Relaxed structures from a DFT study of Ce on Zr's site in ZrO2 (Pca21)

They can include metastable forms and reference structures, such as a clean host or a free molecule. Learned potentials proposed many of the starting structures, and made any amorphous part.

A periodic cell (CeO64Zr31, charge -2, net moment 2 μB), relaxed in HSE06 with forces of up to 0.25 eV/Å left:
96
Lattice="10.5722 0 0 5.2861 -10.1442 0 5.2861 0 -10.1948" pbc="T T T"
Zr 16.009 -8.958 -10.194
Zr 13.406 -6.256 -10.193
Zr 16.023 -3.873 -10.173
Zr 13.348 -1.203 -10.183
Zr 8.078 -1.128 -10.19
Ce 10.712 -8.894 -10.124
O 14.66 -10.014 -8.921
O 11.99 -5.277 -8.932
O 17.287 -5.279 -8.91
O 9.336 -4.906 -8.934
O 14.648 -4.902 -8.925
O 11.958 -0.211 -8.929
O 19.796 -10.09 -8.823
O 6.677 -0.394 -8.782
O 8.695 -7.339 -8.459
O 16.584 -7.967 -8.375
O 13.967 -7.265 -8.407
O 11.283 -2.902 -8.382
O 8.662 -2.251 -8.382
O 13.926 -2.292 -8.395
O 5.966 -2.953 -8.33
O 11.322 -7.92 -8.111
Zr 13.043 -9 -7.656
Zr 18.33 -8.993 -7.669
Zr 15.686 -6.274 -7.66
Zr 13.046 -3.925 -7.65
Zr 10.397 -1.213 -7.652
Zr 10.389 -6.242 -7.618
Zr 7.749 -3.891 -7.647
Zr 5.107 -1.22 -7.613
O 14.457 -10.009 -6.369
O 6.488 -5.263 -6.36
O 11.772 -5.256 -6.354
O 9.122 -4.903 -6.367
O 14.423 -4.908 -6.377
O 11.799 -0.199 -6.395
O 9.145 -9.962 -6.336
O 6.49 -0.199 -6.302
O 7.223 -7.952 -5.866
O 15.141 -7.284 -5.859
O 9.849 -7.256 -5.81
O 7.214 -2.872 -5.831
O 12.499 -2.879 -5.83
O 4.559 -2.219 -5.804
O 9.855 -2.224 -5.83
O 12.527 -7.968 -5.72
Zr 16.021 -8.971 -5.132
Zr 10.752 -8.944 -5.096
Zr 8.088 -6.275 -5.096
Zr 13.387 -6.275 -5.086
Zr 5.457 -3.896 -5.103
Zr 10.739 -3.885 -5.085
Zr 8.092 -1.178 -5.091
Zr 13.38 -1.189 -5.097
O 11.999 -0.161 -3.872
O 9.376 -9.978 -3.82
O 14.662 -9.965 -3.834
O 6.748 -5.223 -3.827
O 12.015 -5.241 -3.809
O 9.374 -4.892 -3.822
O 14.666 -4.891 -3.831
O 6.733 -0.174 -3.789
O 5.998 -7.922 -3.367
O 11.275 -7.948 -3.251
O 8.68 -7.28 -3.338
O 13.925 -7.268 -3.302
O 5.995 -2.853 -3.298
O 11.271 -2.855 -3.286
O 3.341 -2.184 -3.273
O 8.645 -2.211 -3.3
Zr 7.763 -8.952 -2.585
Zr 10.407 -6.253 -2.551
Zr 5.132 -6.248 -2.567
Zr 13.049 -8.951 -2.545
Zr 7.755 -3.874 -2.545
Zr 13.035 -3.853 -2.533
Zr 5.122 -1.172 -2.54
Zr 10.4 -1.168 -2.533
O 14.327 -10.074 -1.33
O 9.156 -9.899 -1.276
O 6.452 -5.171 -1.297
O 11.774 -5.244 -1.269
O 9.124 -4.891 -1.282
O 3.823 -4.783 -1.281
O 1.318 -0.264 -1.349
O 6.457 -0.167 -1.262
O 7.261 -7.768 -0.97
O 4.487 -7.097 -0.857
O 12.509 -7.959 -0.727
O 9.899 -7.241 -0.728
O 1.912 -2.881 -0.703
O 7.189 -2.86 -0.746
O 4.562 -2.164 -0.736
O 9.856 -2.213 -0.728
Zr 13.374 -6.23 -0.034
Zr 5.411 -3.875 -0.011

A periodic cell (CeO64Zr31, charge -2, net moment 2 μB), relaxed in DD-RSH-CAM with forces of up to 0.12 eV/Å left:
96
Lattice="10.5722 0 0 5.2861 -10.1442 0 5.2861 0 -10.1948" pbc="T T T"
Zr 16.002 -8.959 -10.187
Zr 13.413 -6.273 -10.171
Zr 10.684 -3.861 -10.193
Zr 16.02 -3.866 -10.155
Zr 13.34 -1.214 -10.165
Zr 8.068 -1.124 -10.182
Ce 10.697 -8.889 -10.116
O 14.676 -10.034 -8.912
O 12.014 -5.255 -8.932
O 17.309 -5.264 -8.897
O 9.36 -4.926 -8.924
O 14.673 -4.92 -8.914
O 11.974 -0.192 -8.924
O 19.809 -10.113 -8.809
O 6.681 -0.397 -8.764
O 8.718 -7.366 -8.486
O 16.603 -7.951 -8.4
O 13.995 -7.279 -8.419
O 11.297 -2.88 -8.401
O 8.672 -2.269 -8.404
O 13.94 -2.314 -8.413
O 5.974 -2.943 -8.341
O 11.355 -7.882 -8.135
Zr 13.043 -9 -7.651
Zr 18.336 -8.991 -7.656
Zr 15.697 -6.28 -7.644
Zr 10.393 -6.244 -7.604
Zr 7.755 -3.883 -7.637
Zr 13.045 -3.923 -7.64
Zr 5.111 -1.227 -7.596
Zr 10.399 -1.225 -7.639
O 14.439 -10.031 -6.361
O 9.099 -4.919 -6.36
O 14.401 -4.925 -6.37
O 11.777 -0.183 -6.395
O 9.122 -9.985 -6.325
O 6.468 -5.246 -6.349
O 11.749 -5.234 -6.35
O 6.466 -0.183 -6.291
O 7.211 -7.93 -5.892
O 15.134 -7.304 -5.876
O 7.201 -2.852 -5.854
O 9.836 -7.278 -5.836
O 12.49 -2.861 -5.849
O 4.546 -2.241 -5.819
O 9.842 -2.245 -5.849
O 12.512 -7.946 -5.734
Zr 16.021 -8.972 -5.126
Zr 10.753 -8.935 -5.081
Zr 8.091 -6.282 -5.088
Zr 13.389 -6.283 -5.071
Zr 5.458 -3.893 -5.084
Zr 10.737 -3.879 -5.072
Zr 8.087 -1.184 -5.081
Zr 13.377 -1.195 -5.083
O 12.028 -0.139 -3.87
O 9.401 -9.997 -3.81
O 14.689 -9.988 -3.826
O 6.783 -5.208 -3.821
O 12.046 -5.219 -3.799
O 9.407 -4.912 -3.813
O 14.702 -4.917 -3.823
O 6.757 -0.158 -3.781
O 6.015 -7.905 -3.396
O 8.698 -7.304 -3.363
O 11.291 -7.926 -3.268
O 13.945 -7.295 -3.322
O 6.009 -2.832 -3.318
O 11.288 -2.837 -3.306
O 3.356 -2.206 -3.292
O 8.656 -2.23 -3.317
Zr 7.773 -8.947 -2.58
Zr 5.153 -6.255 -2.558
Zr 13.045 -8.944 -2.533
Zr 10.408 -6.256 -2.538
Zr 7.754 -3.869 -2.529
Zr 13.036 -3.844 -2.507
Zr 5.126 -1.176 -2.529
Zr 10.403 -1.184 -2.524
O 14.306 -10.091 -1.324
O 9.135 -9.906 -1.269
O 11.745 -5.23 -1.258
O 6.41 -5.129 -1.301
O 9.092 -4.913 -1.274
O 3.79 -4.794 -1.261
O 1.304 -0.25 -1.349
O 6.438 -0.151 -1.256
O 7.215 -7.716 -1.015
O 4.464 -7.103 -0.881
O 7.172 -2.835 -0.767
O 4.543 -2.174 -0.757
O 12.491 -7.938 -0.748
O 9.877 -7.265 -0.747
O 1.891 -2.86 -0.717
O 9.838 -2.233 -0.747
Zr 13.369 -6.232 -0.018
